DFT results

Within r²SCAN, MgCd4HgSeS5 (Cm) is found to have an average distance from Se to its 4 nearest neighbors of 2.606 Å and an average distance from S to its 4 nearest neighbors of 2.545 Å. Within MACE-MPA-0 (machine-learned potential), monoclinic MgCdZn<sub>4</sub>O<sub>6</sub> (Cm) is found to have a bulk elastic modulus of 116 GPa. A neutral vacant Sb site (VSb) in triclinic Ga<sub>6</sub>P<sub>3</sub>Sb<sub>2</sub>As (P1) (48-atom cell) was studied in r2SCAN+D3(BJ), where its computed largest gap near E<sub>F</sub> equals 0.748 eV and its computed E<sub>gap</sub> (HOMO-LUMO) equals 0.000 eV. Within PET-OMAD-S (machine-learned potential), the (11-20) rhombohedral ordered PbS<sub>0.5</sub>Se<sub>0.5</sub> surface (R-3m) (10.8 Å film) is found to have a surface energy per unit area of 0.5 J m-2. Within r²SCAN, a Zr dopant on a Hf site (ZrHf) (site 1 of 3) in tetragonal Hf<sub>5</sub>TiN<sub>6</sub> (P4/mmm) (20% Zr) is found to have an a-axis length of 3.172 Å, a cell length c of 13.51 Å and an average of the 6 shortest interatomic distances from the doping site of 2.270 Å. the (010) monoclinic CSi<sub>7</sub> surface (Cm) (7.3 Å film) was studied in WC (remark: doubtful: it includes the strain energy of another functional's geometry), where its surface energy per unit area equals 1.3 J m-2. the (110) tetragonal CuScSe<sub>2</sub> surface (I-42d) (8.0 Å film) was studied in rev-vdW-DF2, where its E<sub>vac</sub> − E<sub>CBM</sub> equals 5.1 eV. Within LDA, Pb₂SeSO₆ (Pm) is found to have a reciprocal of the direction-averaged inverse hole effective mass of 2.028 m_0 and an energy relative to the composition-weighted average of PbSO<sub>3</sub> and PbSeO<sub>3</sub> in their P21/m forms of -0.275 meV per atom. Within r²SCAN, cubic ordered Mo<sub>3</sub>Ga<sub>0.5</sub>Al<sub>0.5</sub> (Pm-3) is found to have an electronic density of states near the Fermi level (within about 0.4 eV) of 0.409 states/eV per atom. Within PBEsol, a P dopant on a N site (PN) (next to 4 Mo and 2 W) in orthorhombic W<sub>2</sub>MoN<sub>3</sub> (Amm2) (under +1% of biaxial strain in the (001) plane ({10-10} on the underlying hexagonal axes), 6.67% P) is found to have an electronic density of states near the Fermi level (within about 0.4 eV) of 0.509 states/eV per atom. A freestanding sheet of monoclinic ordered Hf<sub>0.5</sub>Zr<sub>0.5</sub>S<sub>2</sub> (C2/m) (1 layer) was studied in r2SCAN+D3(BJ), where its cleavage energy E<sub>cl</sub> equals 0.3 J m-2. orthorhombic ordered Al<sub>0.5</sub>Ga<sub>0.5</sub>H<sub>3</sub> (Imma) was studied in PET-OMAD-S (machine-learned potential), where its Voigt–Reuss–Hill shear modulus equals 28.39 GPa, its isotropic Young's modulus in the Voigt–Reuss–Hill (VRH) scheme equals 64.40 GPa, its frequency of the highest optical mode at Γ in the computed cell equals 1808 cm-1, its energy relative to the composition-weighted average of AlH<sub>3</sub> and GaH<sub>3</sub> in their Fd-3m forms equals 17.28 meV per atom, its Voigt-Reuss-Hill Poisson ratio ν<sub>VRH</sub> equals 0.134 and its speed of sound (longitudinal, polycrystalline) equals 6.170 km/s. the (100) tetragonal HfNi<sub>2</sub>Si<sub>2</sub> surface (I4/mmm) (5.6 Å film) was studied in PBE, where its workfunction equals 4.6 eV. Within PBE, the (11-20) surface of SnGe2 (P3m1) (6.3 Å film, hydrogen-capped) is found to have an ionization potential (IP) of 4.6 eV. the (110) cubic beryllium telluride surface (F-43m) (5.9 Å film) was studied in PBE, where its computed electronic band gap equals 1.1 eV. In experiments on bulk BeTe (F-43m), the band gap is 2.8 eV. MnPSe3 (R-3) was studied in HSEsol (remark: not the ground state), where its max. atomic spin moment m<sub>s</sub> equals 4.438 μ_B. Experimentally, it has an ordered moment of 4.74 μB (for Mn, 4.2 K, neutron powder diffraction). CdZnSeTe (P3m1) was studied in SevenNet-l3i5 (machine-learned potential), where its mean atomic volume equals 30 Å^3/atom. A neutral Zr-on-Ti antisite in HfZr2TiN4 (R3m) (32-atom cell, from the pure elements) was studied in PET-MAD-S 1.6 (machine-learned potential), where its ΔE<sub>f</sub> equals 0.0 eV. the (110) rock-salt titanium nitride surface (Fm-3m) (13.4 Å film) was studied in PBEsol, where its surface energy per unit area equals 3.0 J m-2. A neutral vacant Ta site (VTa) (site 1 of 3) in tetragonal Ta<sub>3</sub>Al<sub>5</sub> (P4/mmm) (32-atom cell) was studied in LDA, where its electronic density of states near the Fermi level (within about 0.4 eV) equals 0.525 states/eV per atom. orthorhombic ordered CdS<sub>0.5</sub>Se<sub>0.5</sub> (Pmn2<sub>1</sub>) was studied in rVV10 (remark: doubtful: it includes the strain energy of another functional's geometry), where its formation energy from the elements equals -0.6 eV per atom. BaSi (Cmcm) was studied in rSCAN (remark: doubtful), where its mean magnitude of the group velocity on the Fermi surface equals 3.065 10⁵ m/s. Within PBEsol, the (11-20) trigonal ordered CdS<sub>0.5</sub>Te<sub>0.5</sub> surface (P3m1) (6.5 Å film) is found to have a computed electronic band gap of 1.8 eV. A Ge dopant on a Ga site (GeGa) (site 3 of 5) in rhombohedral ordered GaP<sub>0.2</sub>Sb<sub>0.8</sub> (R3m) (6.67% Ge) was studied in PBE, where its electronic density of states near the Fermi level (within about 0.4 eV) equals 0.122 states/eV per atom. Fe substituting for Ru in RuRhAgAl (F-43m) (1 in 8) was studied in PBEsol, where its electronic density of states near the Fermi level (within about 0.4 eV) equals 1.079 states/eV per atom, its degree of spin polarisation around E<sub>F</sub> equals -8.91 %, its net μ<sub>spin</sub> per cell equals 4.204 μ_B and its max. atomic spin moment m<sub>s</sub> equals 2.989 μ_B. tetragonal lanthanum oxyiodide (P4/nmm) was studied in LDA, where its mean atomic volume equals 25 Å^3/atom. Experiment gives it a volume of 26.12 Å³/atom (diffraction). Within r2SCAN+D4, a neutral Bi-on-In antisite (next to 1 Bi and 3 P) in In2Al2P3Bi (Pm) (32-atom cell, from the pure elements) is found to have a ΔE<sub>f</sub> of 1.9 eV. Within LDA, neutral In on the Ga site (InGa) in monoclinic InGaAlAs<sub>3</sub> (Cm) (36-atom cell) is found to have a computed E<sub>gap</sub> (HOMO-LUMO) of 0.194 eV. A Zn substitutional (ZnCu) in face-centered cubic copper (1 in 27) was studied in LDA (VWN) (remark: doubtful: the k-mesh, or the interpolation on it, may be too coarse), where its electronic density of states near the Fermi level (within about 0.4 eV) equals 0.323 states/eV per atom. the (110) cubic HfNiSi surface (F-43m) (6.1 Å film) was studied in PW91, where its workfunction equals 3.8 eV. the (11-20) hexagonal molybdenum phosphide surface (P-6m2) (14.6 Å film) was studied in PBEsol, where its electronic density of states near the Fermi level (within about 0.2 eV) equals 0.718 states/eV per atom. orthorhombic Mo<sub>2</sub>CSi (Pmn2<sub>1</sub>) was studied in r²SCAN, where its formation energy from the elements equals -0.1 eV per atom.